First-principles data

According to MACE-MPA-0 (machine-learned potential), KAlTe₂ in I4/mcm, No. 140 (-1% isotropic strain within the (001) plane) has an E_strain of 0.709 meV atom⁻¹ and a mean biaxial stress (tension positive) of -0.344 GPa. At the TPSS level, ordered AlSb₀.₂₅As₀.₇₅ in P4̄3m, No. 215 shows a bulk modulus B_0 of 65 GPa. At the PBE+U level, Na₂Ti₇V₂O₁₉ in C2/m, No. 12 shows a largest atomic spin magnetic moment of 1.020 Bohr magnetons. According to DFT (PBEsol), YGaN₂ in P3m1, No. 156 (remark: without LO-TO splitting) has a highest Γ-point phonon frequency of 630 1/cm. According to DFT (PBEsol), AuIn in P3m1 (remark: doubtful) has an average Fermi velocity of 8.486 10⁵ m/s. According to DFT (PBE), KLuS₂ in R3̄m, No. 166 (pressurized to 2 GPa) has an a-axis lattice constant of 3.927 Å, a unit-cell parameter c of 21.73 Å, a volumetric mass density of 4.777 g/cm^3, a nearest-neighbor distance averaged over all atoms of 2.806 Å, a minimum first-shell coordination distance d_min of Lu of 2.698 Å and a d_max from Lu to its first coordination shell of 2.698 Å. In experiments on KLuS2 (R-3m) at ambient pressure, a = 3.949 Å (X-ray diffraction). At the DFT-LDA level, GeS in Pnma, No. 62 (at the lattice parameters of GeSe) shows a computed minimum direct energy gap of 1.199 eV. In experiments on GeS (layered orthorhombic, Pnma), the smallest direct gap is 1.66 eV (nanostructure, 300 K, photoluminescence). According to DFT (PBE), ordered ScGa₀.₅Al₀.₅O₃ in R3, No. 146 has a volumetric mass density of 4.446 g/cm^3, a nearest-neighbor distance averaged over all atoms of 1.955 Å, an a-axis lattice constant of 5.171 Å, a unit-cell parameter c of 13.68 Å and a mean distance between the gallium site and the 6 closest atoms of 2.046 Å. At the DFT (PBEsol) level, ScAl₃O₆ in R3, No. 146 (ε = +3.6% along [0001], all other strain components zero) shows a nearest-neighbor distance averaged over all atoms of 1.902 Å, a minimum first-shell coordination distance d_min of Al of 1.878 Å and a d_max from Al to its first coordination shell of 2.050 Å. According to MACE-MPA-0 (machine-learned potential), rhombohedral BaTiO3 in R3m has a cell volume per atom of 13.5 Å^3/atom. In the lab, it shows a volume of 12.84 Å³/atom (diffraction). According to GFN1-xTB (tight binding), ordered Hf₀.₂₅Ti₀.₇₅N in R3̄m, No. 166 (ε = +2% along [0001], all other strain components zero) has an E_strain of 4.344 meV atom⁻¹ and a uniaxial normal stress (compression negative) of 6.870 GPa. According to DFT (PBE), Co₃Ni₂Si₁₀ in C2/m, No. 12 (+4.5% shear deformation between [100] and [010]) has a near-Fermi-level density of states (DOS, window half-width ≈ 0.4 eV) of 0.205 states/eV per atom. According to GW (G0W0@PBE), ordered In₀.₅Al₀.₅N in P3m1, No. 156 has a computed bandgap energy of 1.90 eV. In experiments on In0.5Al0.5N (alloy, wurtzite, P63mc), the optical gap is 2.56 eV (film, sputtered on sapphire, degenerate n-type 10^20-10^21 cm-3, Burstein-Moss shifted). At the DFT (PBE) level, 2H-GaAs shows a computed bandgap energy of 0.15 eV. In the lab, GaAs (F-43m) shows a band gap of 1.4 eV (300 K). According to DFT (PBEsol), HfNbTa₂Mo₄ in P4/mmm, No. 123 has a near-Fermi-level density of states (DOS, window half-width ≈ 0.2 eV) of 0.904 states/eV per atom. At the DFT (PBEsol) level, a 2D form of Bi₆SSe₄Te₄ shows a formation energy per atom of -0.29 eV per atom. At the HSE06 hybrid DFT level, Ga2Al3P5 in R3m shows a computed minimum direct energy gap of 2.966 eV. At the rSCAN level, PbZnSTe in R3m (on the lattice of HgZnSTe) shows a computed minimum direct energy gap of 1.195 eV. According to HSE06@PBE, ordered CdS₀.₇₅Se₀.₂₅ in P3m1, No. 156 (pressurized to 8 GPa) has a computed bandgap energy of 1.84 eV. At the vdW-DF-cx level, Heusler VCo₂Si shows a total magnetic moment per atom of 0.63 μB/atom. At the DFT (PBEsol) level, ordered Hf₀.₅Zr₀.₅O₂ in Pmmn, No. 59 (+1.5% isotropic strain within the (001) plane) shows a cell volume per atom of 11.2 Å^3/atom. At the HSE06@PBE level, CdAl₂HfO₆ in P3̄m1, No. 164 (-1.5% isotropic strain within the (0001) plane) shows a computed minimum direct energy gap of 3.416 eV. At the MACE-MPA-0 (machine-learned potential) level, BaPbSn₂O₆ in P4/mmm, No. 123 (ε_[110] = -1.6%, uniaxial) shows a cell volume per atom of 14.2 Å^3/atom. At the DFT (PBE) level, LaFePtGe2 in I-4m2 (-1.5% biaxial strain in the (001) plane) shows a lattice strain Δd/d_0 of the (001) planes of 1.740 %. According to DFT (PBEsol), spinel MgRh₂O₄ in Fd3̄m, No. 227 has a bulk modulus B_0 of 184 GPa. At the revPBE level, CoGa2O4 in Fd-3m shows a total magnetic moment per atom of 0.00 μB/atom. At the DFT (PBE) level, B2 ZrOs (remark: doubtful) shows a cell volume per atom of 17.7 Å^3/atom. As measured, ZrOs (Pm-3m) has a volume of 17.37 Å³/atom (diffraction). At the DFT (PBE) level, Cu4Zn4AsP3 in P-43m (+3% biaxial strain in the (001) plane) shows a volumetric mass density of 5.854 g/cm^3, a nearest-neighbor distance averaged over all atoms of 2.475 Å, a minimum first-shell coordination distance d_min of Cu of 2.444 Å, a d_max from Cu to its first coordination shell of 3.060 Å and a lattice strain Δd/d_0 of the (001) planes of -3.772 %. According to DFT (PBE), Hf3Zr3O2 in C2 (-1% biaxial strain in the (001) plane) has a near-Fermi-level density of states (DOS, window half-width ≈ 0.2 eV) of 0.666 states/eV per atom, an E_strain of 3.002 meV atom⁻¹ and a mean biaxial stress (tension positive) of -2.684 GPa. At the WC level, Na4HgSb2 in R-3m shows a hole effective mass m_h* harmonically averaged over directions of 0.501 mₑ, a G_VRH of 8.80 GPa, a VRH Young's modulus of 22.88 GPa, a C11 of 38.79 GPa and a C12 of 9.61 GPa. At the DFT (PBEsol) level, Au in Fm-3m shows a C44 of 34.99 GPa. Experiment gives it a C44 of 42.4 GPa (single crystal, 300 K). According to DFT (PBE), ordered LaAg₂Mg₀.₅Cd₀.₅ in P4/mmm, No. 123 has a near-Fermi-level density of states (DOS, window half-width ≈ 0.2 eV) of 0.969 states/eV per atom.